Simulation summary

| compound | space group | system | theory | remark | result | measured |
|---|---|---|---|---|---|---|
| Ni3Pt3Mn2 | P4mm, No. 99 | - | DFT-PBEsol | - | lattice parameter a 3.755 Å; cell parameter along the c axis 7.236 Å; ρ_calc 14.18 g/cm^3; ⟨dNN⟩ 2.537 Å | - |
| B2 ZrRu | Pm-3m, No. 221 | - | SevenNet-l3i5 (machine-learned potential) | - | average volume per atom 17.7 Å³/atom | volume = 17.16 Å³/atom (diffraction) |
| Ge2SSe | R-3m, No. 166 | - | revPBE | - | arithmetic mean of the Voigt and Reuss shear moduli 44.21 GPa; isotropic Young's modulus in the Voigt–Reuss–Hill (VRH) scheme 106.8 GPa; C11 114.6 GPa; C12 28.96 GPa; C13 39.69 GPa | - |
| RbI | - | two-dimensional (2D) nanosheet | HSEsol | - | calculated direct gap Eg,dir 4.965 eV | - |
| GeSiO4 | C2221 | - | optB88-vdW | - | orientationally averaged effective hole mass (harmonic average) 2.323 m_0 | - |
| SnHfPb2O6 | P4/mmm, No. 123 | at the lattice parameters of Pb2TiSnO6 | DFT-r2SCAN | - | orientationally averaged effective hole mass (harmonic average) 0.496 m_0 | - |
| PbMg2 | Fm-3m, No. 225 | -3% strain applied along the [001] axis | PW91 | - | lowest zone-center optical phonon frequency (negative if imaginary) 168.8 cm⁻¹ | - |
| Mo2WNb2 | R-3m, No. 166 | - | DFT-r2SCAN | - | lattice parameter a 4.541 Å; cell parameter along the c axis 13.91 Å; ρ_calc 11.26 g/cm^3; ⟨dNN⟩ 2.752 Å; smallest first-neighbour distance of molybdenum 2.739 Å; longest Mo–X distance (X = first-shell neighbor) 2.805 Å | - |
| HfGeO4 | I4_1md, No. 109 | - | DFT-PBE | - | C33 443.6 GPa; C44 104.7 GPa; νH 0.286; polycrystalline longitudinal sound velocity 6.499 km/s; transverse elastic wave velocity in the polycrystal 3.555 km/s; elastic Debye temperature θD 524.8 K | - |
| In2SeS | P-6m2 | - | HSE06@PBE | - | calculated Eg 1.17 eV | - |
| BaSrZr2O6 | Amm2 | +1.2% biaxial strain in the (001) plane | rigid-ion Morse (force field) | doubtful | average volume per atom 14.8 Å³/atom | - |
| AlIn2ScN4 | Cm, No. 8 | at the lattice parameters of In2GaAlN4 | PBE+D2 | - | calculated Eg 1.30 eV | - |